Y₂Mn₂CoRuGe₄ (C222) / r2SCAN meta-GGA / net magnetic moment 0.71 μB/atom
InGeS₃ (C2/m) / rVV10 (remark: without LO-TO splitting) / highest zone-center phonon frequency 395 cm-1
MgPb₃Sn₂Se₆ (P3m1), +1.8% shear strain between [11-20] and [1-100] / DFT (PBEsol) / lowest optical phonon at the zone centre (negative if imaginary) 29.80 cm⁻¹
Zr₃ZnC (Pm3̄m) / r²SCAN+rVV10 / volume 18.2 Å³/atom
silver aluminum telluride (P3m1) / DFT (PBEsol) / shear modulus (Hill average) 16.62 GPa / Young's modulus (Hill average) 45.48 GPa / elastic constant C11 77.68 GPa / elastic constant C12 42.30 GPa / elastic constant C13 40.94 GPa / elastic constant C33 125.0 GPa
AlBN₂ (Cm) / r²SCAN+rVV10 / lattice constant a 5.634 Å / lattice constant b 2.710 Å / lattice constant c 4.813 Å / density 3.059 g/cm³ / mean distance to the nearest neighbour 1.584 Å / β of the conventional cell 103.6 °
Al2CF2 (P-3m1) / DFT (PBEsol) (remark: doubtful) / hole mass (harmonic mean over directions) 0.558 m_e
Sn4S6TeSe (P3m1) / DFT-LDA (remark: doubtful: it includes the strain energy of another functional's geometry) / formation energy -0.41 eV/atom
Au4Al (I4/m) / optPBE-vdW / volume 17.7 Å³/atom; vs observed: Au4Al (P213): volume 16.59 Å³/atom (diffraction)
TaNi₂Si₂ (I4/mmm) / HSE06 hybrid DFT / density of states within about 0.2 eV of the Fermi level 0.261 states/eV per atom / shear modulus (Hill average) 93.49 GPa / Young's modulus (Hill average) 245.7 GPa / elastic constant C11 299.9 GPa / elastic constant C12 178.7 GPa / elastic constant C13 171.8 GPa
laughing gas (Pnma), at 4 GPa / evGW0@PBEsol / calculated smallest direct gap 10.45 eV
Ra₂ZnSeO₆ (Fm3̄m), on the lattice of Ra2ZnTeO6 / DFT-LDA (remark: without LO-TO splitting) / highest zone-center phonon frequency 540 cm-1